Simulation summary

BaPdGa, (110) film, about 10 Å thick (on the ordered crystal's own axes) by PBEsol -> density of electronic states g(E) within roughly 0.2 eV on either side of the Fermi level 0.644 states/eV per atom
CdZn2S3 [R3m], neutral S interstitial, 24-atom cell by M06 -> computed max. energy gap near EF 2.884 eV, computed HOMO-LUMO energy gap ΔEHL 2.884 eV
LaPd2GeSb [No. 129] by PET-OMat-S (machine-learned potential) -> E_f -0.9 eV/atom
Pd9AgBi2 [P4/mmm], neutral O interstitial, 24-atom cell by r2SCAN -> density of electronic states g(E) within roughly 0.4 eV on either side of the Fermi level 0.623 states/eV per atom
calcium titanate-type magnesium aluminate by evGW@r2SCAN -> computed max. energy gap near EF 8.906 eV, computed HOMO-LUMO energy gap ΔEHL 8.906 eV
Ba2Zn4AlSn3 [No. 21], Cu-for-Zn substitution (site 2 of 3), 1 in every 12 substituted by SOGGA (remark: doubtful: it includes the strain energy of another functional's geometry) -> substitution energy 0.2 eV
Ta3Nb2V2N7 [P3m1] by r2SCAN0 (remark: doubtful) -> computed max. energy gap near EF 0.204 eV, computed HOMO-LUMO energy gap ΔEHL 0.204 eV
Ba2SrB2O6 [No. 12], neutral antisite Sr on the Ba sublattice, 33-atom supercell, elemental reference states by MACE-MPA-0 (machine-learned potential) -> formation energy E_f 0.1 eV
tetrataenite (NiFe), Nb-for-Fe substitution, 1 in every 16 substituted by r2SCAN -> density of electronic states g(E) within roughly 0.4 eV on either side of the Fermi level 0.609 states/eV per atom, spin polarisation near the Fermi level -50.37 %, net μ_spin per cell 51.55 μ_B, largest single-site spin moment (m_max) 3.058 μ_B
KCd2F5 [No. 71], O-for-F substitution (3-fold site), 1 in every 20 substituted by r2SCAN+D4 -> computed max. energy gap near EF 1.906 eV, computed HOMO-LUMO energy gap ΔEHL 1.552 eV
perovskite zinc metagermanate [No. 62], S-for-O substitution (4-fold site), 1 in every 24 substituted by HISS -> computed max. energy gap near EF 4.411 eV, computed HOMO-LUMO energy gap ΔEHL 4.411 eV
Hf4Fe [No. 87] by LDA -> density of electronic states g(E) within roughly 0.2 eV on either side of the Fermi level 1.174 states/eV per atom, spin polarisation near the Fermi level 0.85 %, largest single-site spin moment (m_max) 0.262 μ_B
CaZn2P2 [P-3m1] by r2SCAN -> length of lattice vector a 4.013 Å, c 6.818 Å [expt.: a = 4.038, c = 6.836 Å (diffraction)]
BaCaAsF, slab cut parallel to the (101) plane, ~8 Å thick, indexed on the ordered crystal's axes, outermost Ca replaced by Cd by PBEsol -> electron affinity (EA) 2.9 eV
TiRu6Si5 [No. 65] by HSE06 -> computed energy band gap 0.0 eV
CoTeI [C2/m], sheet, 2 layers by TM -> valence band maximum below the vacuum level 4.9 eV
(010) Ba2PtAuAl4 surface [No. 38], 4.3 Å thick film by PBEsol -> surface formation energy 1.1 J/m²
L21 ScNi2Al, Cu-for-Ni substitution, 1 in every 16 substituted by r2SCAN -> substitution energy 0.4 eV
PtPd8As2 [No. 2], neutral Pd vacancy (next to 3 As, 8 Pd and 2 Pt), supercell size: 33 atoms by r2SCAN -> density of electronic states g(E) within roughly 0.4 eV on either side of the Fermi level 0.648 states/eV per atom
(001) Pd3AgZn surface [No. 12], 21.1 Å thick film by r2SCAN -> surface formation energy 1.4 J/m²
V2MnBr6 [No. 12], neutral Br vacancy (next to 1 Mn and 2 V), supercell size: 27 atoms by HSE06 (remark: not the ground state) -> computed max. energy gap near EF 1.696 eV, computed HOMO-LUMO energy gap ΔEHL 1.696 eV, net μ_spin per cell 34 μ_B, largest single-site spin moment (m_max) 4.681 μ_B
ordered FeGe4As1.5P2.5 [No. 1] by PBEsol (remark: doubtful) -> k at 589 nm 1.881
ScPd14Au [P4/mmm], neutral Pd vacancy (site 2 of 5), 32-atom cell by HSE06 -> density of electronic states g(E) within roughly 0.4 eV on either side of the Fermi level 0.888 states/eV per atom
Ge3As2P [No. 12] by rev-vdW-DF2 (remark: doubtful: the gap is so narrow that the bands may be inverted) -> direction-averaged hole mass mh (harmonic mean) 0.261 m0